r²SCAN predicts that CrFe5Cu2 [I4/mmm] (remark: doubtful) has a density of states within about 0.2 eV of the Fermi level of 0.690 states/eV per atom, a spin polarisation near the Fermi level of -61.71 %, a largest spin moment on one atom of 3.104 μB and an orbital moment of the most magnetic element of 0.055 μB.
PET-OMAD-S (machine-learned potential) gives Tl2SbBi [P-4m2] an elastic constant C44 of 16.44 GPa, a Poisson's ratio (Hill average) of 0.340, a longitudinal speed of sound in a polycrystal of 2.480 km/s, a transverse speed of sound in a polycrystal of 1.220 km/s and an elastic Debye temperature of 121.1 K.
r²SCAN gives Na6Bi2SC4O16 [Fd-3] a calculated band gap of 0.00 eV.
r²SCAN gives Pb2SnS3 [Immm] (started as Immm) a bulk modulus of 58 GPa.
ωB97X predicts that Ca2NiPdO6 [R3] has a calculated smallest direct gap of 7.811 eV.
MS2 gives RuGe3O8 [Immm] a mean electron mass of 2.11 m_e.
HSE06 gives H4Hg2N2BrCl [Pmm2] (+2.4% biaxial strain parallel to (001)) a lattice constant a of 4.615 Å, a lattice constant b of 7.029 Å, a lattice constant c of 5.176 Å, a density of 5.426 g/cm³, a mean distance to the nearest neighbour of 1.526 Å and a shortest distance from H to its first shell of neighbours of 1.024 Å.
PBEsol+D3(BJ) predicts that ZnTe [P6422] has an energy of formation of -0.23 eV/atom. Experiment gives ZnTe (F-43m) a formation enthalpy of -119.2 kJ/mol (experimental value from handbooks).
MACE-MPA-0+D3(BJ) (machine-learned potential) gives Hf3SnS7Se [P3m1] a bulk modulus of 33 GPa.
r²SCAN+rVV10 gives C14 Laves phase TiCr2 (ε_biax = -3% in the (0001) plane, all other strains zero) a density of states within about 0.4 eV of the Fermi level of 0.662 states/eV per atom, an energy relative to the unstrained cell of 39.41 meV/atom and a mean in-plane stress, positive in tension of -17.08 GPa.
MACE-MPA-0 (machine-learned potential) predicts that HfCoPdIn [P-43m] has a volume of 16.5 Å³/atom.
PBEsol predicts that CaAgTeF [P4/nmm] has an energy of formation of -1.87 eV/atom.
PBEsol gives Mg4La2AuAg [Amm2] (Amm2 configuration, 67% heteroatomic pairs) a density of states within about 0.4 eV of the Fermi level of 0.645 states/eV per atom.
PBEsol predicts that Sc2AgCu2 [I4/mmm] has an elastic constant C33 of 129.1 GPa, an elastic constant C44 of 50.78 GPa, a Poisson's ratio (Hill average) of 0.334, a longitudinal speed of sound in a polycrystal of 4.864 km/s, a transverse speed of sound in a polycrystal of 2.427 km/s and an elastic Debye temperature of 318.5 K.
PBEsol gives InGaN2 [P3m1] a volume of 13.4 Å³/atom.
PBEsol+DMFT gives CsK2MnSe4 [I-42m] a largest lasting moment of a d shell in the paramagnet of 2.429 μB and a largest instantaneous moment of a d shell of 2.867 μB.
r²SCAN gives Lu4CO3 [Cmmm] a density of 11.82 g/cm³, a mean distance to the nearest neighbour of 2.349 Å, a lattice constant a of 6.705 Å, a lattice constant b of 9.468 Å, a lattice constant c of 3.364 Å and a mean distance from the O site to its 6 nearest neighbours of 2.386 Å.
r²SCAN predicts that rhombohedral Bi [R-3m] (-1% biaxial strain parallel to (10-10)) has a lattice constant c of 12.24 Å, a density of 9.574 g/cm³, a mean distance to the nearest neighbour of 3.065 Å, a shortest distance from Bi to its first shell of neighbours of 3.065 Å, a longest distance from Bi to its first shell of neighbours of 3.602 Å and a strain normal to the (10-10) plane of 0.802 %. Experimentally, unstrained Bi (A7, R-3m) has a = 4.537, c = 11.837 Å (293 K) and a density of 9.8 g/cm³ (293 K).
PBEsol gives WNi4Al3 [I4/mmm] a lowest optical phonon at the zone centre (negative if imaginary) of 67.77 cm⁻¹.
LDA predicts that SbNi2GaO6 [R3] has an energy of formation of -1.36 eV/atom.
WC predicts that Ba2RhPdSn4 [Amm2] has a density of states within about 0.2 eV of the Fermi level of 0.462 states/eV per atom.
r²SCAN gives Al2AsSb [Aem2] a density of 4.000 g/cm³, a mean distance to the nearest neighbour of 2.517 Å, a lattice constant a of 8.401 Å, a lattice constant b of 8.387 Å, a lattice constant c of 11.81 Å and a mean distance from the Al site to its 4 nearest neighbours of 2.569 Å.
PBEsol predicts that Hf3Mn2Ag [P4/mmm] has a density of states within about 0.2 eV of the Fermi level of 0.797 states/eV per atom.
PBEsol predicts that Nb3Ga4 [Immm] has a density of states within about 0.2 eV of the Fermi level of 0.439 states/eV per atom.
PBEsol+SOC gives VTe [Cmcm] a largest spin moment on one atom of 1.939 μB and a largest orbital moment on one atom, in size of 0.014 μB.
PBEsol gives K2AgAuSe2 [P-6m2] a volume of 26.7 Å³/atom.
PBEsol gives IrO2 [P42/mnm] a bulk modulus of 300 GPa.
r²SCAN+D3(BJ) gives C8H7ClO2Ru [P-1] (P = 2 GPa) (remark: doubtful) a mean electron mass of 3.39 m_e.
PBEsol predicts that PtPdSn4 [P4/mmm] has a density of states within about 0.2 eV of the Fermi level of 0.359 states/eV per atom.
r²SCAN predicts that SrTiN2O8 [C2/c] (-1.2% biaxial strain parallel to (100)) has a volume of 11.3 Å³/atom.
EAM (force field) gives Mg3WPd12 [P4/mmm] a shear modulus (Hill average) of 30.00 GPa, a Young's modulus (Hill average) of 83.54 GPa, an elastic constant C11 of 148.9 GPa, an elastic constant C12 of 118.1 GPa, an elastic constant C13 of 120.8 GPa and an elastic constant C33 of 147.5 GPa.
r²SCAN gives Na2FeC5N6H4O3 [Pnnm] a lowest optical phonon at the zone centre (negative if imaginary) of 15.27 cm⁻¹.